Computed values

Bi2Sr2O5 (space group #62) by HSEsol -> cell volume per atom 18 Å³/atom
wakefieldite (cerium(III) vanadate) by r2SCAN -> net magnetic moment μ 0.2 μ_B/atom
RbCuZrS3 (space group Cmcm), on the r2SCAN structure by B3LYP -> calculated bandgap 1.9 eV [experiment: band gap = 1.44 eV (diffuse reflectance)]
huntite-type gadolinium ferroborate by r2SCAN -> polycrystalline shear modulus G 57.8 GPa, polycrystalline elastic modulus E 157 GPa, polycrystalline Poisson's ratio ν 0.356, elastic constant C11 335 GPa, elastic constant C12 190 GPa, elastic constant C13 111 GPa